| formula | space group | case | theory | computed band gap [eV] | observed |
|---|---|---|---|---|---|
| Fe3Pt2Pd | Imma | spins alternating (110) planes | r2SCAN | 0.0 | - |
| PdPt3In4 | Im-3m | +1.5% uniaxial strain along [110] | HISS+SOC | 0.0 | - |
| KCuS | Cmcm | - | r2SCAN | 0.9 | - |
| MgS | P63mc | started as P63mc | HSE06 | 4.5 | - |
| CaRu2BSi2 | P4/mmm | - | r2SCAN | 0.0 | - |
| wolframite-type GaTaO4 | P2/c | - | PBEsol | 3.5 | band gap 4.61 eV (powder, diffuse reflectance) |
| O | C2/m | - | RS-DDH | 2.9 | - |
| CdHg2Zn2Se5 | R3m | - | HSE06 | 0.7 | - |
| BaMgAg2Ta2O8 | P-3 | - | r2SCAN | 2.8 | - |
| In5As3S3 | Pmm2 | +2.4% biaxial strain in the (010) plane | PBE0 | 1.6 | - |
| RaN2 | C2/c | -1.5% biaxial strain in the (010) plane | HSE06 | 0.0 | - |
| BeMg4S5 | R3m | - | HSE06 | 4.6 | - |
| SrO2 | C2/c | +2.25% shear strain between [010] and [001] | M06-SX | 5.6 | - |
| Sb2Te3 | R-3c | -2% uniaxial strain along [1-100] | HSE06 | 0.9 | unstrained Sb2Te3 (R-3m): band gap 0.3 eV (300 K) |
| CrAu3 | Pm-3m | +2% biaxial strain in the (001) plane | PBEsol+DMFT | 0.0 | - |
| ScInPbI6 | P312 | - | r2SCAN | 2.2 | - |
| Zn2Sb2O7 | C2/m | -1.2% uniaxial strain along [001] | QSGW | 5.1 | - |
| MnVSe3 | P21/m | +2.25% biaxial strain in the (001) plane | r2SCAN | 0.0 | - |
| PtCo4Ni3 | Pmm2 | +2% biaxial strain in the (010) plane | HSE06 | 0.0 | - |
| NaBaHgBi | F-43m | - | HSE06 | 1.1 | - |
| Pd2AlSn | P21/c | -2.4% uniaxial strain along [001] | HSE06 | 0.0 | - |
| Au2HgSiS2Se2 | Fmm2 | - | HSE06 | 0.5 | - |
| InGaAl4Sb4P2 | Cm | on the lattice of InGaAl4Sb4As2 | EV93 | 0.4 | - |
| orthorhombic CsPbBr3 | - | -2.4% uniaxial strain along [010], other dimensions held | SOGGA11-X | 5.4 | - |